Benchmark for Pu5Os3 (I4/mcm)

### Volume
| source | value | notes |
|---|---|---|
| measured | 20.96 Å³/atom | diffraction |
| DFT (r2SCAN) | 21.93 Å³/atom | calculated |

### Density
| source | value | notes |
|---|---|---|
| measured | 17.48 g/cm³ | W5Si3 type, X-ray density |
| DFT (r2SCAN) | 16.95 g/cm³ | calculated |